hexagonal AgAuRa (space group P6₃/mmc) by PBEsol with the coupling to phonons → Sommerfeld coefficient γ 2.64 mJ/(mol K²)
CaC2-type lutetium dicarbide by r²SCAN+rVV10 → formation energy -0.3 eV/atom [measured: formation enthalpy = -117 kJ/mol, or -0.404 eV/atom (298 K)]
Sn2SiSe4 (space group Pc) by r²SCAN → density 4.46 g/cm³, energy above competing phases 38 meV/atom, cohesive energy 3.49 eV/atom
monoclinic Se₇Zn (space group C2) by r²SCAN+rVV10 → formation energy -0.1 eV/atom
tetragonal VSbO₄ (vanadium antimonate) (space group I4₁/amd) by r²SCAN+rVV10 → volume 13 Å³/atom
Lu2Zr3O9 (space group P-1) by r²SCAN → density 7.50 g/cm³, energy above competing phases 20 meV/atom, cohesive energy 7.44 eV/atom
monoclinic BiH₄I₄N (space group C2) by the Bethe-Salpeter equation (on r²SCAN's bands) → binding energy of the lowest singlet exciton by the Bethe-Salpeter equation 0.329 eV
hexagonal Au₅Ba (space group P6/mmm) by r²SCAN → highest vibration at Γ, without the longitudinal shift 159 cm⁻¹, lowest optical vibration 49 cm⁻¹, frequency of Ba in step with its own copies 77 cm⁻¹
SbAs3S6 (space group Pc) by r²SCAN+rVV10 → volume 26 Å³/atom
Cs2KCoF6 (space group Fm-3m), no spin by r²SCAN+U → volume 17 Å³/atom
hexagonal CaCuSb (space group P6₃/mmc) by r²SCAN+rVV10 → volume 23 Å³/atom [measured: volume = 23.29 Å³/atom (diffraction)]
K2ZnSnSe4 (space group I-42m) by r²SCAN → magnetic moment 0.0 μB/atom